DFT results

- TaMoRu₄Rh₂ [P4/mmm]: PET-OMat-S (machine-learned potential) elastic constant C44 187.8 GPa, Poisson's ratio (Hill average) 0.292, longitudinal speed of sound in a polycrystal 5.925 km/s, transverse speed of sound in a polycrystal 3.212 km/s, elastic Debye temperature 437.4 K
- tetragonal SiS2 [I-42d], +0.75% uniaxial strain along [110]: PET-OMat-S (machine-learned potential) volume 23.4 Å³ per atom; vs measured: unstrained SiS2 (I-42d): volume = 21.34 Å³/atom (diffraction)
- HfRu₃N₄ [Pm3̄m]: PET-OMat-S (machine-learned potential) bulk modulus 280 GPa
- SrTiNb₂O₈ [C2/m], on the lattice of SrGeNb2O8: r2SCAN meta-GGA (remark: without LO-TO splitting) highest zone-center phonon 917 cm⁻¹
- AgC₄N₃ [Ima2]: rVV10 volume 15.4 Å³ per atom
- Mg2RuInGa2 [C2/m]: DFT (PBEsol) density of states within about 0.4 eV of the Fermi level 0.418 states/eV per atom, shear modulus (Hill average) 49.26 GPa, Young's modulus (Hill average) 125.3 GPa, highest zone-centre vibration of the computed cell 295.6 cm⁻¹, Poisson's ratio (Hill average) 0.272, longitudinal speed of sound in a polycrystal 5.000 km/s
- MgMnCr4Se8 [F-43m]: DFT-LDA magnetic moment 1.21 μB per atom
- Ag₂SnSTe₂ [Cmc2₁]: PET-OMat-S (machine-learned potential) bulk modulus 39 GPa
- TaZr₄Zn₃ [P4/mmm]: DFT (PBEsol) elastic constant C33 133.9 GPa, elastic constant C44 69.00 GPa, Poisson's ratio (Hill average) 0.374
- AgCuHgSiS₄ [I4̄]: r2SCAN meta-GGA (remark: without LO-TO splitting) highest zone-center phonon 495 cm⁻¹
- Cu2Ag2SnSb [P4mm]: MACE-MPA-0 (machine-learned potential) bulk modulus 75 GPa
- AgAl₄ [R3̄m], -1% uniaxial strain along [11-20]: r2SCAN meta-GGA volume 16.1 Å³ per atom